Computed values

ScNbC2 (P6_3/mmc), (11-20) surface plane, film thickness 8.0 Å; r2SCAN+rVV10; theoretical band gap E_g: 0.00 eV
CdHg2Te3 (I-4m2), (100) surface plane, film thickness 4.6 Å; HISS (remark: doubtful: it includes the strain energy of another functional's geometry); specific surface energy: 0.15 J/m^2
Sc3PtZn3Si2 (P31m); r2SCAN+SOC; density of electronic states g(E) within roughly 0.4 eV on either side of the Fermi level: 0.364 states/eV per atom
FeCo5 (P-62m); DFT-PBEsol; density of electronic states g(E) within roughly 0.4 eV on either side of the Fermi level: 1.291 states/eV per atom; spin polarization around the Fermi energy: -27.93 %; largest atomic spin magnetic moment: 2.392 μ_B
HfZrCN (P4mm), neutral nitrogen-on-carbon antisite (next to 4 Hf and 2 Zr), relative to the pure elements, supercell of 48 atoms; hybrid DFT (HSE06) (remark: doubtful: it includes the strain energy of another functional's geometry); formation energy: -1.64 eV
Y3Rh2Sn, thin (101)-oriented layer, about 10 Å thick, orientation given in the ordered crystal's axes, with cobalt in place of the outermost rhodium; mBEEF; electron work function: 3.23 eV
Lu2Ru2O7 (Fd-3m), Mo substituting for Ru, 1 in 8; r2SCAN+rVV10; density of electronic states g(E) within roughly 0.4 eV on either side of the Fermi level: 0.219 states/eV per atom; spin polarization around the Fermi energy: -90.48 %; net spin magnetisation per cell: 14 μ_B; largest atomic spin magnetic moment: 1.294 μ_B
MoFeCo3 (P1); CHGNet 0.3.0 (machine-learned potential); Voigt–Reuss–Hill shear modulus: 58.16 GPa; Young's modulus (Voigt–Reuss–Hill average): 158.5 GPa; ν (Hill average): 0.363; longitudinal acoustic velocity (polycrystalline average): 5.382 km/s; shear sound speed (polycrystalline): 2.498 km/s; Debye characteristic temperature from elastic data: 368.9 K
W2TiMoSi4 (Pmm2), neutral titanium vacancy (next to 6 Si, 2 Ti and 4 W), 32-atom simulation cell; DFT-PBEsol; density of electronic states g(E) within roughly 0.4 eV on either side of the Fermi level: 0.492 states/eV per atom
La2Pt4AlGe3 (P-4m2), neutral platinum vacancy (site 2 of 3), relative to the pure elements, supercell of 30 atoms; SevenNet-0 (machine-learned potential); formation energy: 1.11 eV
MnCoFe3Ni3 (I4mm); DFT-PBEsol; V/N: 10.8 Å³/atom
Mo6GaSi (Pm-3); rev-vdW-DF2; density of electronic states g(E) within roughly 0.4 eV on either side of the Fermi level: 0.475 states/eV per atom
HfVO4 (C2/m), (100) surface plane, film thickness 12.1 Å; DFT (r2SCAN); specific surface energy: 1.08 J/m^2
CdAl4P4Se (R3m), neutral phosphorus vacancy (site 2 of 4), 40-atom simulation cell; HISS; theoretical highest occupied to lowest unoccupied eigenvalue gap: 0.000 eV
InAsO4 (I41/amd), (110) surface, 9.7 Å film; hybrid DFT (HSE06); specific surface energy: 0.66 J/m^2
HfMo2N3 (P6_322), (10-10) surface plane, film thickness 4.3 Å; hybrid DFT (HSE06); electron work function: 3.33 eV
V3S4 (trivanadium tetrasulfide) (C2/m); DFT-PBEsol (remark: not the ground state); V/N: 14.7 Å³/atom [experiment: volume = 15.62 Å³/atom (diffraction)]
CrRu2 (C2/m); DFT (LDA) (remark: doubtful: it includes the strain energy of another functional's geometry); E_form: 0.06 eV/atom
RhCo8 (I4/mmm), neutral cobalt vacancy (next to 11 Co and 1 Rh), in the rhodium-rich limit, using a cell of 27 atoms; hybrid DFT (HSE06) (remark: doubtful: it includes the strain energy of another functional's geometry); formation energy: 1.22 eV
beta-copper(II) orthovanadate, tungsten dopant on a vanadium site, 1-in-4 replacement; DFT-PBEsol (remark: not the ground state); density of electronic states g(E) within roughly 0.4 eV on either side of the Fermi level: 0.288 states/eV per atom; spin polarization around the Fermi energy: -52.34 %; net spin magnetisation per cell: 4.969 μ_B; largest atomic spin magnetic moment: 0.558 μ_B
TiAl3 (Fmmm); DFT-PBEsol; density of electronic states g(E) within roughly 0.4 eV on either side of the Fermi level: 0.461 states/eV per atom
Ta5Te2, nanosheet; r2SCAN+SOC; density of electronic states g(E) within roughly 0.4 eV on either side of the Fermi level: 0.641 states/eV per atom
Sr3V2O8 (R-3m); RS-DDH; theoretical maximum gap around the Fermi energy: 6.306 eV; theoretical highest occupied to lowest unoccupied eigenvalue gap: 6.306 eV [experiment: band gap = 3.75 eV (powder, UV-vis diffuse reflectance)]
AlSn4 (Ccce), (001) surface plane, film thickness 6.6 Å; DFT-PBEsol; electron work function: 4.17 eV
Rb2VF2Cl4 (C2/m), (110) surface plane, film thickness 11.2 Å; HSEsol; largest atomic spin magnetic moment: 0.810 μ_B
Fe3CoNi12 (P4/mmm); MACE-MPA-0 (machine-learned potential); bulk elastic modulus: 213 GPa
AuAgIn (I4mm), neutral silver vacancy, 27-atom simulation cell; r2SCAN+D3(BJ); density of electronic states g(E) within roughly 0.4 eV on either side of the Fermi level: 0.313 states/eV per atom
Ca5Ir3O12 (P-62m), tin dopant on an iridium site, 1-in-6 replacement; SOGGA (remark: doubtful: it includes the strain energy of another functional's geometry); energy of substitution: -2.49 eV
Pd6ZnSi (I4/mmm); DFT-PBEsol; lowest ω_opt(Γ) (< 0 if imaginary): 103.5 cm⁻¹
Mg3Ga, thin (111)-oriented layer, slab thickness of about 12 Å; HISS; theoretical band gap E_g: 0.00 eV
Ru5AuGa6 (Immm), (001) surface plane, film thickness 19.1 Å; r2SCAN+rVV10+SOC; electron work function: 4.87 eV
Hf5N4 (R-3m), oxygen dopant on a nitrogen site (site 2 of 2), 1-in-16 replacement; DFT (r2SCAN); energy of substitution: -0.93 eV